Benchmark for gamma-MnSe

Volume: experiment: 24.70 Å³/atom (diffraction) | calculated: HSE06 25.88 Å³/atom; r²SCAN 25.02 Å³/atom; PBE 24.55 Å³/atom; r2SCAN+rVV10 24.63 Å³/atom